{"formula": "CdHg2STe2", "sg": "P3m1", "xc": "r²SCAN", "atomic volume [Å^3/atom]": 32}
{"formula": "WCo5", "sg": "Pmmm", "xc": "GGA-PBEsol", "atomic volume [Å^3/atom]": 11}
{"formula": "TiWTe4", "sg": "P-6m2", "xc": "rev-vdW-DF2", "atomic volume [Å^3/atom]": 26}
{"formula": "Ga2AlAs3", "sg": "Cm", "xc": "GGA-PBEsol", "atomic volume [Å^3/atom]": 23}
{"formula": "ZnMg3", "sg": "P63/mmc", "xc": "GGA-PBEsol", "atomic volume [Å^3/atom]": 19}
{"formula": "LiGaO2", "sg": "I41/amd", "xc": "TPSS", "atomic volume [Å^3/atom]": 9, "experiment": "LiGaO2 (Pna21): volume = 10.75 Å³/atom (diffraction)"}
{"formula": "VAl", "sg": "P-6m2", "xc": "LAK", "atomic volume [Å^3/atom]": 15}
{"formula": "KBe2BO3F2", "sg": "R32", "case": "started as C2", "xc": "GGA-PBEsol", "atomic volume [Å^3/atom]": 12, "experiment": "volume = 11.78 Å³/atom (diffraction)"}
{"formula": "B2NP", "sg": "P3m1", "xc": "LDA", "atomic volume [Å^3/atom]": 9}
{"formula": "CaCoNiAs2", "sg": "I-4m2", "case": "-2% biaxial strain in the (110) plane", "xc": "GGA-PBEsol", "atomic volume [Å^3/atom]": 16}
{"formula": "wurtzite indium(III) phosphide", "sg": "P63mc", "xc": "PBE+rVV10L", "atomic volume [Å^3/atom]": 26, "experiment": "InP (F-43m): volume = 25.27 Å³/atom (diffraction)"}
{"formula": "ZrSiC2", "sg": "P4/mmm", "xc": "PW91", "atomic volume [Å^3/atom]": 11}
{"formula": "TaNbAsP", "sg": "Imm2", "case": "-2.4% isotropic strain within the (010) plane", "xc": "GGA-PBEsol", "atomic volume [Å^3/atom]": 16}
{"formula": "ordered AlP0.5As0.5", "sg": "Ima2", "xc": "GGA-PBEsol", "atomic volume [Å^3/atom]": 22}
{"formula": "CuHfTiSb3", "sg": "Pmm2", "xc": "GGA-PBEsol", "atomic volume [Å^3/atom]": 20}
{"formula": "GaBAsSb", "sg": "Immm", "xc": "GGA-PBEsol", "atomic volume [Å^3/atom]": 18}
{"formula": "In3PAs2", "sg": "Imm2", "xc": "GGA-PBEsol", "atomic volume [Å^3/atom]": 27}
{"formula": "Nb2CN", "sg": "P4/mmm", "xc": "PET-OMat-S (machine-learned potential)", "atomic volume [Å^3/atom]": 11}
{"formula": "Ba2MnMoO6", "sg": "Fm-3m", "xc": "MACE-MPA-0+D3(BJ) (machine-learned potential)", "atomic volume [Å^3/atom]": 14, "experiment": "volume = 13.62 Å³/atom (diffraction)"}
{"formula": "In2AlGaS6", "sg": "P1", "xc": "GGA-PBEsol", "atomic volume [Å^3/atom]": 24}
{"formula": "EuGe2-type CaSi2", "sg": "P-3m1", "xc": "GGA-PBEsol", "atomic volume [Å^3/atom]": 21, "experiment": "volume = 22.25 Å³/atom (diffraction)"}
{"formula": "PdNi3Si4", "sg": "Pm", "xc": "GFN1-xTB (tight binding)", "remark": "doubtful: it relaxed to a cell whose proportions differ from the given one's by over 8%", "atomic volume [Å^3/atom]": 14}
{"formula": "InGaPAs", "sg": "P3m1", "case": "uniaxial [0001] strain of -1%", "xc": "GGA-PBEsol", "atomic volume [Å^3/atom]": 24}
{"formula": "TiSiC2", "sg": "Cm", "case": "+2.4% isotropic strain within the (001) plane", "xc": "GGA-PBE", "atomic volume [Å^3/atom]": 12}